Simulation summary

In experiments on LaNi3Cu2 (Haucke compound, P6/mmm), the band gap is 0 eV (a metal, no gap). Calculations on LaNi3Cu2 in Cmmm, orthorhombic with DFT (LDA) yield a theoretical bandgap energy of 0.00 eV.

With DFT-PBEsol, we obtain for Y4Ga2N in I4/mmm, tetragonal a theoretical bandgap energy of 0.00 eV.

With DFT-HSE06, we obtain for InNbO4 in Pnc2, orthorhombic (+2.4% (001) biaxial strain, out-of-plane dimension fixed) a theoretical bandgap energy of 4.60 eV.

With evGW0@r2SCAN, we obtain for Ba2LaRuO6 in R-3, rhombohedral (ε_biax = +1.5% in the (0001) plane) (remark: not the ground state) a theoretical bandgap energy of 2.11 eV.

With r2SCAN+D4, we obtain for Mg6In2N in Fm-3m a theoretical bandgap energy of 0.00 eV.

With RS-DDH, we obtain for KLuSe2 in P-3m1 (+2% biaxial strain in the (10-10) plane) a theoretical bandgap energy of 3.29 eV.

With DFT-HSE06, we obtain for PdAuZn in I4mm, tetragonal a theoretical bandgap energy of 0.00 eV.

Calculations on TiIrCu in Cmcm, orthorhombic (P = 7.5 GPa) with DFT-HSE06 yield a theoretical bandgap energy of 0.00 eV.

With N12, we obtain for SrZnInSi2 in Imm2, orthorhombic a theoretical bandgap energy of 0.00 eV.

Calculations on Ca2SiF8 in C2/m with AM05 yield a theoretical bandgap energy of 7.43 eV.

With DFT-HSE06, we obtain for YGa2Ge2 in P-3m1, trigonal a theoretical bandgap energy of 0.00 eV.

Calculations on ZrNbAs in I4/mmm, tetragonal (ε_biax = -0.8% in the (001) plane) with DFT-HSE06 yield a theoretical bandgap energy of 0.00 eV.

With GLLB-SC, we obtain for Ga2AlP3 in P3m1, trigonal (+2% (0001) biaxial strain, out-of-plane dimension fixed) a theoretical bandgap energy of 2.52 eV.

Calculations on Y3Ru2In in P4/mmm, tetragonal with DFT-HSE06 yield a theoretical bandgap energy of 0.00 eV.

With WC, we obtain for Zr4AuIn3 in P4/mmm a theoretical bandgap energy of 0.00 eV.

With DFT-HSE06, we obtain for ordered In0.5Ga0.5As0.5Sb0.5 in P4mm, tetragonal (+1.5% (001) biaxial strain, out-of-plane dimension fixed) a theoretical bandgap energy of 0.00 eV.

With optPBE-vdW, we obtain for Sc2In2S in R-3m a theoretical bandgap energy of 0.00 eV.

With PBE0, we obtain for Mg2AlNO2 in Cmc21, orthorhombic a theoretical bandgap energy of 5.02 eV.

Calculations on Pd3Ni3CuAu2In3 in P-1, triclinic with DFT-PBEsol yield a theoretical bandgap energy of 0.00 eV.

Experiment gives PtO2 (P-3m1) a band gap of 1.8 eV (nanostructure, quoted from Jin et al.). Calculations on beta-PtO2 in Pnnm, orthorhombic (under uniaxial strain of -1.5% in the [001] direction) with WC yield a theoretical bandgap energy of 0.64 eV.

With DFT-HSE06, we obtain for BaScCuSe3 in Cmcm, orthorhombic (with the lattice vectors of BaScCuS3) a theoretical bandgap energy of 1.16 eV.

With DFT-HSE06, we obtain for InGa2Sb3 in P63mc, hexagonal a theoretical bandgap energy of 0.25 eV.

Experiment gives Mg2GeO4 (spinel, Fd-3m) an optical gap of 5.1 eV (film, spectroscopic ellipsometry). Calculations on spinel Mg2GeO4 (+3.6% [001] uniaxial strain, lateral dimensions fixed) with DFT-HSE06 yield a theoretical bandgap energy of 4.92 eV.

Calculations on Be8SeO7 in P3m1, trigonal with DFT-HSE06 yield a theoretical bandgap energy of 5.77 eV.